DFT results

1. tetragonal copper thiogallate [P4/mmm], in the unit cell of CuGaSe₂: DFT (PBEsol) DOS within ~0.2 eV of EF 0.461 states/eV per atom, average Fermi velocity 6.285 10⁵ m/s
2. Li2CdSnS4 [Pmn21], +3% biaxial strain in the (010) plane: DFT (PBE) cell volume per atom 24 A^3/atom; vs lab value: unstrained Li2CdSnS4 (Pmn21): volume = 22.48 Å³/atom (296 K, diffraction)
3. monoclinic Mo₃W₄ [C2/m]: DFT (PBEsol) E_form 0.0 eV/atom
4. 1T-zirconium(IV) selenide: B3LYP calculated energy gap 1.4 eV; vs lab value: band gap = 1.2 eV (1T)
5. perovskite rubidium trifluoromanganate [Pm3̄m]: DFT (PBEsol) calculated energy gap 2.6 eV
6. cubic PdCr₃N [Pm3̄m]: DFT (PBEsol) (remark: doubtful) bulk elastic modulus 286 GPa
7. tetragonal Ru₃TaNb₂ [P4/mmm]: DFT (PBE) density 11.58 g/cm^3, mean nearest-neighbour (NN) spacing 2.726 Å, unit-cell edge length a 3.060 Å, c lattice constant 10.26 Å, average distance from the Nb site to its 8 nearest neighbors 2.791 Å
8. orthorhombic Hf₂LaNaS₆ [Amm2]: DFT (r2SCAN) calculated lowest direct band-gap energy E_dir 1.765 eV